Calculated properties

[PET-OMAD-S (machine-learned potential)] rhombohedral W4Nb (R-3m): cell volume per atom = 16.0 Å³ per atom
[DFT (LDA)] HfNb3N4 (P-6m2): cell volume per atom = 10.6 Å³ per atom
[DFT (PBEsol)] delta′-NbN (P63/mmc): cell volume per atom = 10.4 Å³ per atom [experiment: volume 10.55 Å³/atom (diffraction)]
[DFT (r2SCAN)] tetragonal GaB2N2P (I-4m2), (001)-plane biaxial strain: +1.2%: cell volume per atom = 9.8 Å³ per atom
[PW91] zinc-blende ZnSe: cell volume per atom = 23.4 Å³ per atom [experiment: volume 22.76 Å³/atom (diffraction)]
[DFT (PBE)] orthorhombic HAlO2 (Pmn21), (001)-plane biaxial strain: +1.5%: cell volume per atom = 7.4 Å³ per atom [experiment: unstrained HAlO2 (Pmn21): volume 7.05 Å³/atom (diffraction)]
[PBE+D3(BJ)] wurtzite AlN (P63mc), +2% biaxial strain in the (0001) plane: cell volume per atom = 10.7 Å³ per atom [experiment: unstrained AlN (P63mc): volume 10.43 Å³/atom (diffraction)]
[GFN1-xTB (tight binding)] α-Sn (Fd-3m), -1% biaxial strain in the (001) plane: cell volume per atom = 34.2 Å³ per atom [experiment: unstrained Sn (Fd-3m): volume 34.19 Å³/atom (diffraction)]
[GFN1-xTB (tight binding)] Pd (Fm-3m), -2% biaxial strain in the (001) plane: cell volume per atom = 15.8 Å³ per atom [experiment: unstrained Pd (Fm-3m): volume 14.71 Å³/atom (diffraction)]
[PET-OMAD-S+D3(BJ) (machine-learned potential)] cubic KTaO3 (Pm-3m): cell volume per atom = 12.5 Å³ per atom [experiment: volume 12.69 Å³/atom (298 K, diffraction)]
[MEAM (force field)] rock-salt TiN (Fm-3m), -1.2% uniaxial strain along [110]: cell volume per atom = 9.5 Å³ per atom [experiment: unstrained TiN (Fm-3m): volume 9.49 Å³/atom (diffraction)]
[DFT (PBEsol)] tetragonal WRhCo2 (P4/mmm): cell volume per atom = 12.2 Å³ per atom